First-principles data

With HSE06@PBE, we obtain for the ordered Si0.5Ge0.5(100) surface [Pmma] (H-terminated 15.8 Å slab) a theoretical min. direct gap of 1.543 eV.

Calculations on the CsI3(010) surface [Pnma] (10.2 Å thick film) with LDA yield a theoretical min. direct gap of 1.733 eV. In the lab, bulk CsI3 (Pnma) shows a band gap of 1.79 eV (single crystal).